Calculations on monoclinic CePd₂Al₃In₅ (Cm) with DFT (PBEsol) yield a minimum first-shell distance around Al of 2.474 angstrom and a maximum first-shell bond length around aluminum of 3.019 angstrom. With TM, we obtain for Mg$_{2}$Ni$_{3}$Si Laves phase (-1% strain applied along the [0001] axis) a calculated electronic band gap of 0.0 eV. Calculations on delta-WN (P$\bar{6}$m2, #187) (+1.5% strain applied along the [0001] axis) with r2SCAN meta-GGA yield an average Poisson strain of -0.516 %. With r2SCAN meta-GGA, we obtain for CdZn$_{4}$Se$_{5}$ (I$\bar{4}$m2, #119) (fixed PbZn$_{4}$Se$_{5}$ cell) a harmonic mean of the directional hole effective masses of 0.259 m0. With TM, we obtain for Pt$_{2}$Fe$_{5}$Pd$_{3}$ (P2/m, #10) a cell volume per atom of 13 Å3/atom. With PET-OMat-S (machine-learned potential), we obtain for SrPdGa (P$\bar{6}$2m, #189) a single-crystal elastic constant C44 of 32.33 GPa, a ν$_{VRH}$ of 0.394, a polycrystalline longitudinal sound velocity of 3.352 km/s, a transverse acoustic velocity v$_{T}$ in polycrystalline form of 1.400 km/s and an elastic-constant Debye temperature T$_{D}$ of 166.0 K. Calculations on Hf3Nb3Ir2 (Pmm2) with DFT (PBEsol) yield a density of electronic states g(E) within roughly 0.2 eV on either side of the Fermi level of 0.827 states/eV per atom, a Hill shear modulus of 75.73 GPa, an isotropic Young's modulus in the Voigt–Reuss–Hill (VRH) scheme of 201.7 GPa, a ν$_{VRH}$ of 0.332, a polycrystalline longitudinal sound velocity of 4.612 km/s and a transverse acoustic velocity v$_{T}$ in polycrystalline form of 2.315 km/s. Calculations on Mn2CoSi (F-43m) (on the lattice of Mn2CoZn) with SOGGA (remark: doubtful) yield a calculated electronic band gap of 0.0 eV. With DFT (PBEsol), we obtain for NbCo$_{6}$Al$_{5}$ (Cmmm, #65) a formation enthalpy of -0.5 eV per atom. Calculations on Cd3Hg2Zn3S8 (P3m1) (-1% uniaxial strain along [0001]) with DFT (PBEsol) yield a cell volume per atom of 23 Å3/atom. Calculations on a freestanding sheet of ZrSiTe (uniaxial strain of +3% parallel to the shortest primitive vector) with CHGNet 0.3.0 (machine-learned potential) yield a strain energy E$_{s}$ of 7.643 meV/atom and a uniaxial membrane stress (negative in compression) of 3.311 N/m. With r2SCAN meta-GGA, we obtain for FeRuCu$_{2}$O$_{8}$ (I$\bar{4}$, #82) a density of electronic states g(E) within roughly 0.4 eV on either side of the Fermi level of 0.323 states/eV per atom, a spin polarization near E$_{F}$ of 40.55 % and a largest local magnetic moment (spin contribution) of 1.584 μ_B. With rVV10, we obtain for C$_{17}$H$_{15}$NO$_{4}$ (P1, #1) (remark: doubtful: the cell isn't fully relaxed) a formation enthalpy of -0.2 eV per atom. Experiment gives Sr2CrReO6 (Fm-3m) a band gap of 0.21 eV (film, optical absorption and electrical transport). With LAK, we obtain for Sr$_{2}$CrReO$_{6}$ (Fm$\bar{3}$m, #225) (remark: doubtful) a calculated electronic band gap of 0.0 eV. With DFT-LDA, we obtain for Li$_{3}$Hg$_{2}$In$_{3}$Se$_{8}$ (P$\bar{4}$, #81) an electron effective mass of 0.12 m0. Calculations on Ca2In3MnS8 (R-3m) with r2SCAN meta-GGA yield a density of electronic states g(E) within roughly 0.4 eV on either side of the Fermi level of 0.155 states/eV per atom, a spin polarization near E$_{F}$ of 99.69 % and a largest local magnetic moment (spin contribution) of 3.977 μ_B. With PET-OMat-S (machine-learned potential), we obtain for GeSnSTe (I$\bar{4}$m2, #119) a cell volume per atom of 27 Å3/atom. With G0W0+BSE, we obtain for ZrMoWO$_{8}$ (Cm, #8) (+0.75% strain applied along the [010] axis) a ground-state direct-exciton binding energy of 0.870 eV and an index of refraction n at a wavelength of 589 nm accounting for electron-hole attraction of 2.036. With r2SCAN meta-GGA, we obtain for Zr6Co4AgAu (I4/mmm) (+0.5% uniaxial strain along [001]) a cell volume per atom of 17 Å3/atom. With DFT (PBEsol), we obtain for MgLuCu$_{2}$ (P4/mmm, #123) a compression modulus of 76 GPa. Calculations on InAl4As4Sb (I-4m2) (+1.6% biaxial strain in the (001) plane) with MACE-MPA-0 (machine-learned potential) yield a cell volume per atom of 26 Å3/atom. With PET-OMat-S (machine-learned potential), we obtain for CsTaCl$_{3}$ (P6$_{3}$/mmc, #194) a single-crystal elastic constant C44 of 12.55 GPa, a ν$_{VRH}$ of 0.275, a polycrystalline longitudinal sound velocity of 3.028 km/s, a transverse acoustic velocity v$_{T}$ in polycrystalline form of 1.687 km/s and an elastic-constant Debye temperature T$_{D}$ of 182.4 K. With r2SCAN meta-GGA, we obtain for Nb$_{3}$CrC$_{2}$N$_{2}$ (P3m1, #156) (ferromagnetic configuration) (remark: doubtful: it includes the strain energy of another functional's geometry) a formation enthalpy of -0.7 eV per atom. Calculations on CoNi$_{3}$Ge$_{2}$ (P4mm, #99) (fixed PtNi$_{3}$Ge$_{2}$ cell) with r2SCAN meta-GGA yield a net magnetic moment μ of 0.2 Bohr magnetons per atom. Calculations on CoFe$_{2}$Ni$_{5}$ (Cmmm, #65) with MEAM (force field) yield a min. optical phonon freq. at Γ (imag. as negative) of 123.5 cm-1. With r2SCAN meta-GGA, we obtain for Ti$_{2}$TaV$_{3}$C$_{4}$ (P$\bar{3}$m1, #164) a cell volume per atom of 12 Å3/atom. With HSE06 hybrid DFT, we obtain for Fe5Ga (C2/m) (no spin) a density of electronic states g(E) within roughly 0.2 eV on either side of the Fermi level of 0.602 states/eV per atom. With r2SCAN meta-GGA, we obtain for CoNiCu$_{5}$ (Cm, #8) a formation enthalpy of 0.1 eV per atom. In the lab, unstrained KAgC2N2 (P-31c) shows a volume of 23.02 Å³/atom (diffraction). With PET-OMAD-S (machine-learned potential), we obtain for KAgC$_{2}$N$_{2}$ (R$\bar{3}$m, #166) (-1% strain applied along the [1$\bar{1}$00] axis) a cell volume per atom of 23 Å3/atom. Calculations on PtNiGe$_{2}$ (Pm, #6) ((100)-plane biaxial strain: +1.2%) with r2SCAN meta-GGA yield a calculated electronic band gap of 0.0 eV. With DFT (PBEsol), we obtain for NiAg$_{2}$Cu$_{2}$Ir$_{2}$ (P1, #1) (Cm-ordered, unlike-pair fraction 82%) a cell volume per atom of 14 Å3/atom. With r2SCAN+rVV10, we obtain for CdI2-type NiO$_{2}$ a cell volume per atom of 10 Å3/atom.